Formula	Space group	Method	Cell volume per atom [A^3/atom]	experimental value
indium antimonide InSb	-	SevenNet-l3i5 (machine-learned potential)	36.7	volume = 33.98 Å³/atom (diffraction)
trigonal ordered Hf0.25Ti0.75O2	P3m1, #156	DFT-PBE	26.0	-
trigonal PtSeTe	P-3m1, #164	PBE+D3(BJ)	21.8	-
monoclinic niobium tantalum carbide Nb4Ta2C3	C2/m, #12	PET-OMat-S (machine-learned potential)	14.2	-
triclinic Cu2ZnSnSeS3	P1, #1	PET-OMAD-S+D3(BJ) (machine-learned potential)	19.5	-
monoclinic ScAl2B5N8	Cm, #8	DFT-r2SCAN	7.9	-
L11 CoPt	-	MEAM (force field)	13.6	CoPt (P4/mmm): volume = 13.34 Å³/atom (diffraction)
monoclinic Mg3Cd3Te5Se	Cm, #8	DFT-PBE	34.1	-
tetragonal ordered InSb0.5As0.5	P-4m2, #115	PBE+D3(BJ)	31.5	-
tetragonal Cd-Ag-In compound Cd5AgIn2	I4/mmm, #139	SevenNet-0 (machine-learned potential)	23.0	-
trigonal palladium telluride PdTe2	P-3m1, #164	DFT-PBE	25.3	volume = 23.90 Å³/atom (113 K, diffraction)
trigonal ordered In0.5Al0.5As	P3m1, #156	DFT-r2SCAN	25.5	-
monoclinic HfO2	-	DFT-r2SCAN	11.5	volume = 11.53 Å³/atom (diffraction)
calcite CaCO3	R-3c	DFT (LDA)	11.6	volume = 12.25 Å³/atom (295 K, diffraction)
orthorhombic ordered Mg0.8Zn0.2O	Immm, #71	DFT-PBEsol	9.4	-
orthorhombic ordered Si0.5Ge0.5O2	C2221, #20	DFT-r2SCAN	14.3	-